Computed values

Cs2Li2GeO4 (P-1) / r2SCAN / mean linear thermal expansion at 300 K in the full quasi-harmonic approximation by r2SCAN 21.3 10⁻⁶/K / share of the positive part of the expansion at 300 K that modes with a negative Grüneisen parameter cancel, by r2SCAN 1 % / lowest thermal expansion in any direction at 300 K by r2SCAN 1.1 10⁻⁶/K / highest thermal expansion in any direction at 300 K by r2SCAN 36.9 10⁻⁶/K
Hf5CaO11 (Cmcm, #63) / r2SCAN / net magnetic moment 0.0 μB per atom
ScGe3Te6 (P2_1/m, #11) / r²SCAN+rVV10 / computed band gap 0.0 eV
CoSmGe (Pnma, #62) / r2SCAN / shear modulus 51 GPa / Young's modulus 122 GPa
defect chalcopyrite zinc indium telluride / r²SCAN+rVV10, without spin-orbit coupling, over all directions / mean electron effective mass 0.16 electron masses
Bi3YO6 (R-3, #148) / r²SCAN with the gap of HSE06, with independent particles / highest principal long-wave refractive index 2.26 / energy of the single oscillator that stands for its dispersion 6.6 eV
BiPtBa (P-6m2, #187) / PBEsol / volume 30 Å³ per atom
HfSiO4 (I41/amd) / Boltzmann equation in r²SCAN / share of the lattice thermal conductivity that is tunnelling between modes at 300 K by the Boltzmann equation in r2SCAN 1.60 % / ratio of the best direction's lattice thermal conductivity to the worst's at 300 K by the Boltzmann equation in r2SCAN 1.15 / lattice thermal conductivity in its worst direction at 300 K by the Boltzmann equation in r2SCAN 19.34 W/(m K) / mean width of the phonons, as a share of their frequency, at 300 K by the Boltzmann equation in r2SCAN 1.00 % / mean lattice thermal conductivity at 300 K by the Boltzmann equation in r2SCAN 20.28 W/(m K) / mean lattice thermal conductivity in r2SCAN at 300 K in grains of 20 nm 5.98 W/(m K) [measured: thermal conductivity 11 W/(m K) (polycrystal, 295 K)]
InMgAgSe3 (Cm, #8) / HSE06 / complexity factor of the holes in HSE06 5.4 / hole mass in HSE06, in the lightest direction 0.28 mₑ / hole mass in HSE06, in the heaviest direction 26.67 mₑ / least vertical distance from the holes' band to the next, near its edge, in HSE06 0.40 eV / assured complexity factor of the holes in HSE06 4.0 / assured density-of-states mass of the holes in HSE06 1.86 mₑ
PbLa2Se4 (I-42d) / HSE06 / computed band gap 2.4 eV [measured: PbLa2Se4 (I-43d): band gap 1.26 eV (p-type)]
InGa2AlO6 (Cm), (100) surface / r2SCAN / surface energy 0.7 J/m²
cubic BAs (F-43m) / perturbation theory (r²SCAN) / electronic permittivity, as AMSET was given it 9.3
(011)-oriented ZnLaCa2 surface (Cmcm, #63) / r²SCAN+rVV10 / work function 2.8 eV
Rh3Cr (P-6m2, #187) / r2SCAN / shear modulus 109 GPa / Young's modulus 282 GPa
Ga2Co3Mn3 (R3m, #160) / r²SCAN, harmonic / lowest optical phonon at Γ (negative if imaginary) by r2SCAN 131 cm⁻¹ / highest phonon at Γ without the LO shift by r2SCAN 283 cm⁻¹ / lowest phonon among the waves that double the cell (negative if imaginary) by r2SCAN 69 cm⁻¹ / most imaginary phonon (negative, or 0 if there is none) by r2SCAN 0 cm⁻¹ / top of the phonon spectrum by r2SCAN 297 cm⁻¹ / mean phonon frequency by r2SCAN 207 cm⁻¹
Ga2GeTe (I-42d) / Slack's formula on r²SCAN's elastic constants / lattice thermal conductivity at 300 K by Slack's formula 6.8 W/(m K)
(001)-oriented HfCuKS3 surface (Cmcm, #63) / r2SCAN / surface energy 0.5 J/m²
Hf2MoAl3 (Cmcm) / r2SCAN / volume 17 Å³ per atom
half-Heusler RhScTe / HSE06, with r²SCAN's spin-orbit correction / computed band gap in the photodiode 0.99 eV
thortveitite (Sc2Si2O7) (C2/m), temperature: 300 / r2SCAN / lattice thermal conductivity along c at 300 K by the Boltzmann equation in r2SCAN 10.67 W/(m K) [measured: thermal conductivity 9.3 W/(m K) (polycrystal, 295 K, steady-state thermoreflectance)]
Al2Ga2Mn3 (C2/m, #12) / r2SCAN / density 6.01 g/cm³ / energy above competing phases 37 meV/atom / cohesive energy 3.45 eV/atom / states at Fermi level 0.38 per eV per atom
MgTi4O9 (C2/m) / r2SCAN / net magnetic moment 0.0 μB per atom
Rh4SrSi3 (P4/mmm, #123) / r2SCAN / plasma energy in r2SCAN 4.25 eV / resistivity at 300 K of a square wire 8 nm wide in r2SCAN 31.8 μΩ cm / phonon-limited resistivity at 77 K by Ziman's formula in r2SCAN 2.34 μΩ cm / Drude lifetime of the electrons at 300 K in r2SCAN 16.7 fs / rise of the phonon-limited resistivity with temperature at 300 K in r2SCAN 0.377 % per K / ratio of the highest to the lowest resistivity by direction in r2SCAN 1.04
InAlSb2 (P-4m2), temperature: 300 / Boltzmann equation in the hybrid HSE06 / mean lattice thermal conductivity at 300 K by the Boltzmann equation in HSE06 18.14 W/(m K) / lattice thermal conductivity in its worst direction at 300 K by the Boltzmann equation in HSE06 15.26 W/(m K) / ratio of the best direction's lattice thermal conductivity to the worst's at 300 K by the Boltzmann equation in HSE06 1.28 / mean width of the phonons, as a share of their frequency, at 300 K by the Boltzmann equation in HSE06 0.49 % / share of the lattice thermal conductivity that is tunnelling between modes at 300 K by the Boltzmann equation in HSE06 0.15 %